Simulation summary

[WC] tetragonal AlRu6Si [P4/mmm]: average DOS within approximately ±0.2 eV of the Fermi level = 1.598 states/eV per atom
[GGA-PBEsol] triclinic Cd8Mg2SSeTe8 [P1], at 6 gigapascals: average electron effective mass = 0.11 m₀
[r²SCAN] monoclinic AsGa8N2P3Sb2 [C2]: a = 7.693 angstrom, b-axis length = 10.56 angstrom, unit-cell parameter c = 7.697 angstrom, density ρ = 5.296 g/cc, average nearest-neighbor distance ⟨dNN⟩ = 2.175 angstrom, angle β between the conventional lattice vectors a and c = 90.01 °
[r²SCAN] trigonal LaN2O2SiY [P3m1], same cell size and shape as LaYCN2O2: average electron effective mass = 0.44 m₀
[GGA-PBEsol] orthorhombic FeMnNi3 [Imm2]: density ρ = 8.846 g/cc, average nearest-neighbor distance ⟨dNN⟩ = 2.454 angstrom, a = 2.479 angstrom, b-axis length = 3.462 angstrom, unit-cell parameter c = 12.55 angstrom, mean distance d_avg of the 12 nearest atoms from the Mn site = 2.485 angstrom
[r²SCAN] CoPt3Al12 [P4/mmm], -0.75% biaxial strain in the (001) plane: average DOS within approximately ±0.4 eV of the Fermi level = 0.380 states/eV per atom, strain energy = 1.470 meV atom⁻¹, mean in-plane stress σ∥ (positive = tensile) = -2.215 GPa
[rev-vdW-DF2] monoclinic Ge2O3Zn [P2_1/m]: enthalpy of formation = -1.21 eV atom⁻¹
[MACE-MPA-0+D3(BJ) (machine-learned potential)] La2Te2S [R-3m]: volume per atom = 34.6 Å3/atom
[r²SCAN] orthorhombic C2Si2TaTi3 [Pmm2], at 6 gigapascals: theoretical electronic band gap = 0.00 eV
[GGA-PBEsol] Co2Si [P63/mmc]: volume per atom = 10.3 Å3/atom; vs observed: Co2Si (Pnma): volume 10.89 Å³/atom (diffraction)
[PBEsol+D3(BJ)] tetragonal Au2Hg2La [I4/mmm] (remark: doubtful: it includes the strain energy of another functional's geometry): enthalpy of formation = -0.44 eV atom⁻¹
[BLYP] rhombohedral La2MgO6Zr [R-3]: theoretical minimum direct band gap = 4.367 eV
[GGA-PBEsol] trigonal BC2Hf6 [P-31m], P-31m ordered phase, 33% dissimilar pairs: volume per atom = 16.5 Å3/atom
[Tersoff (force field)] Ge2Si3 [Imma], +1% biaxial strain in the (010) plane: strain energy = 2.473 meV atom⁻¹, mean in-plane stress σ∥ (positive = tensile) = 1.858 GPa
[GGA-PBEsol] orthorhombic Ga2Na2SeTe3 [Fmm2], ε_biax = +2.4% in the (010) plane: maximum distance from Ga to its first-shell neighbors = 2.658 angstrom, (010) out-of-plane strain = -1.241 %
[r²SCAN+D3(BJ)] SnPt2STe4Se [Cm], +4.5% shear strain between [001] and [010]: average DOS within approximately ±0.2 eV of the Fermi level = 0.158 states/eV per atom, strain energy = 1.812 meV atom⁻¹, shearing stress (τ) = 0.501 GPa